When monoclinic SiB₃ (No. 10) is calculated with DD-r2SCANH, the calculated energy gap is 2.09 eV. As measured, SiB3 (Imma) has a band gap of 2.0 eV (diffuse reflectance). We ran DFT-r2SCAN on Eu2Rh3IrAs4 (P-4m2) and found that its ΔE_f is -0.87 eV atom⁻¹. When UON (P42/mmc) is calculated with DFT-r2SCAN, the lowest zone-centre optical mode frequency is -144 1/cm and the maximum zone-center phonon frequency without the nonanalytic correction is 525 1/cm. When triclinic Fe₈Ge₃O₁₆ (No. 1) is calculated with r2SCAN+U, the magnetization M is 0.96 μB/atom. We ran DFT-r2SCAN on NbRhGe (Pnma) and found that its density ρ is 9.66 g cm⁻³, its energy above the lowest-energy combination of other phases is -109 meV atom⁻¹, its crystal binding energy relative to isolated atoms is 5.92 eV atom⁻¹ and its Fermi-level density of states is 0.20 per eV per atom. We ran DFT-HSE06 on orthorhombic Ho(OH)₃ (No. 44) (remark: 4f levels left out) and found that its calculated min. direct gap is 6.39 eV. When zircon-type HoCrO₄ is calculated with r2SCAN+U (remark: 4f moments left out; the magnetic order is undecided), the magnetization M is 0.17 μB/atom. We ran DFT-r2SCAN on cubic strontium manganese technetium oxide Sr₂MnTcO₆ (No. 225) and found that its density ρ is 6.05 g cm⁻³, its energy above the lowest-energy combination of other phases is 24 meV atom⁻¹, its crystal binding energy relative to isolated atoms is 5.52 eV atom⁻¹ and its Fermi-level density of states is 0.17 per eV per atom. We ran DFT-r2SCAN on trigonal ordered MnSb₀.₅As₀.₅ (No. 164) and found that its ΔE_f is -0.30 eV atom⁻¹. When hexagonal cesium zinc arsenide CsZnAs (No. 194) is calculated with r2SCAN+rVV10, the magnetization M is 0.00 μB/atom. We ran an independent-particle absorption spectrum (r2SCAN+U, shifted to HSE06's gap) on tetragonal lithium vanadium oxide LiVO₂ (No. 141) (gap: HSE06, wavelength: 589, thickness: 500) and found that its calculated optical absorption edge minus bandgap is 0.18 eV, its n(589 nm) is 2.30 and its birefringence at a wavelength of 589 nm is 0.221. When cubic Fe₁₁Co₃Sn₂ intermetallic (No. 221) is calculated with DFT-r2SCAN, the ΔE_f is 0.07 eV atom⁻¹. We ran r2SCAN+rVV10 on hexagonal Tl₃BO₃ (No. 176) and found that its incompressibility is 30 GPa. We ran DFT-r2SCAN on triclinic lanthanum chromium rhenium oxide La₂CrReO₈ (No. 2) and found that its ΔE_f is -2.67 eV atom⁻¹. We ran DFT-r2SCAN on hexagonal manganese iron arsenide MnFe₂As₃ (No. 193) and found that its ΔE_f is -0.16 eV atom⁻¹. We ran DFT-r2SCAN on monoclinic barium actinium niobium oxide Ba₂AcNbO₆ (No. 14) and found that its calculated energy gap is 3.65 eV. When cubic neodymium iron antimonide NdFe₄Sb₁₂ (No. 204) is calculated with DFT-r2SCAN, the incompressibility is 76 GPa. We ran DD-RSH-CAM with spin-orbit coupling on monoclinic sodium magnesium indium sulfide NaMg₃InS₅ (No. 12) and found that its calculated difference between the lowest direct and fundamental band gaps (E_dir − E_g) in DD-RSH-CAM is 0.00 eV. We ran DFT-PBE on brownmillerite Ca₂MnAlO₅ and found that its density ρ is 3.66 g cm⁻³, its energy above the lowest-energy combination of other phases is 6 meV atom⁻¹ and its crystal binding energy relative to isolated atoms is 5.62 eV atom⁻¹. When Zn2NiMn3O8 (C2/m) is calculated with DFT-HSE06, the E_g (HSE06) is 1.41 eV. When Cs3SbS3 (P213) is calculated with HSEsol, the atomic volume is 38.0 Å³/atom. When triclinic copper iron titanium oxide CuFe₂TiO₆ (No. 1) is calculated with r2SCAN+U, the maximum local moment m_max is 3.92 μ_B, the magnetization is 1.02 T and the energy of the lowest non-ferromagnetic order relative to the ferromagnetic state is -52 meV per magnetic atom. We ran DFT-r2SCAN on trigonal lithium copper aluminum silicide Li₅Cu₉Al₂Si₄ (No. 156) and found that its density ρ is 5.05 g cm⁻³, its energy above the lowest-energy combination of other phases is 54 meV atom⁻¹, its crystal binding energy relative to isolated atoms is 3.62 eV atom⁻¹ and its Fermi-level density of states is 0.20 per eV per atom. When orthorhombic Li₃AlSiO₅ (No. 33) is calculated with DFT-HSE06, the calculated energy gap is 6.41 eV.